First-principles data

HSE06@PBE run on alpha-Ge₃N₄ finished: calculated Eg = 3.68 eV
DFT-LDA run on Hg2STe [Pmmn] finished: calculated Eg = 0.00 eV
r2SCAN meta-GGA run on ordered Na₀.₂₅Rb₀.₇₅H [Pmmm], -0.5% uniaxial strain along [010] finished: calculated Eg = 2.83 eV
GW (G₀W₀@PBE) run on AlCl₃ [C2/m] finished: calculated Eg = 7.89 eV
GGA-PBEsol run on AgCrSe₂ [R3m], spins alternating (0001) planes finished: calculated Eg = 0.49 eV [experiment: AgCrSe2 (ordered layered phase, R3m): band gap = 0.5 eV (single crystal, optical conductivity from reflectivity)]
PBE0@PBE run on MgCdSeTe [P3m1] finished: calculated Eg = 2.34 eV
PBE0@PBE run on InGa2AlP4 [Cm] finished: calculated Eg = 2.45 eV
SCAN run on LaBiAl2O6 [R32] finished: calculated Eg = 3.00 eV
HSE06@PBE run on In₂GaAlO₆ [Cm] finished: calculated Eg = 3.36 eV
DFT-LDA run on TiVO₃ [R3c], on the lattice of TiAlO3 finished: calculated Eg = 0.00 eV
HSE06@PBE run on B1 RbBr, at 0.5 GPa finished: calculated Eg = 5.46 eV [experiment: RbBr (rock salt, Fm-3m) at ambient pressure: band gap = 7.2 eV (mostly low-temperature values)]
PBE0@PBE run on ordered W₀.₅Mo₀.₅S₂ [P6̄m2], +0.5% biaxial strain in the (0001) plane finished: calculated Eg = 1.95 eV [experiment: unstrained W0.5Mo0.5S2 (alloy, P63/mmc): band gap = 1.4 eV (photoluminescence at ambient conditions)]
LDA (VWN) run on MoVS4 [P-6m2], +1.5% biaxial strain in the (0001) plane finished: calculated Eg = 0.00 eV
HSEsol run on Li₃SbO₄ [I4/mmm], +0.8% biaxial strain in the (001) plane finished: calculated Eg = 3.46 eV
GW (G₀W₀@PBE) run on Sc3GaN4 [Cmmm] finished: calculated Eg = 1.44 eV
GGA-PBE run on BaSrHf₂O₆ [Imm2] finished: calculated Eg = 3.87 eV
PBE0@PBE run on InGaAlP3 [Cm], +0.8% biaxial strain in the (100) plane finished: calculated Eg = 2.90 eV
HSE06 hybrid DFT run on ordered Si₀.₅Ge₀.₅ [P6₃mc], -4.5% biaxial strain in the (11-20) plane, other dimensions held (remark: doubtful: so small a gap may close between the k-points) finished: calculated Eg = 0.09 eV [experiment: Si0.5Ge0.5 (alloy, amorphous): optical gap = 1.43 eV (film, hydrogenated a-Si,Ge:H, about 50 at.% Ge, magnetron sputtered, Tauc plot)]
PBE0@PBE run on K₆Si₂O₇ [P2₁/c], at 8 GPa finished: calculated Eg = 6.87 eV
GGA-PBEsol run on Lu₂ScAlO₆ [I4/m] finished: calculated Eg = 3.61 eV
HSE06@PBE run on Zn7HgS8 [P3m1] finished: calculated Eg = 2.63 eV
GGA-PBEsol run on Cu₂NiSn [Amm2], -1% biaxial strain in the (001) plane finished: calculated Eg = 0.00 eV
HSE06@PBE run on NaI [Fm3̄m], +2.4% biaxial strain in the (110) plane, other dimensions held finished: calculated Eg = 4.46 eV [experiment: unstrained NaI (Fm-3m): band gap = 5.86 eV]
HSE06 hybrid DFT run on In₃PAs₂ [I4̄m2] finished: calculated Eg = 0.90 eV [experiment: In3PAs2 (alloy, F-43m): band gap = 0.7 eV (0 K, transmission edge and photoluminescence)]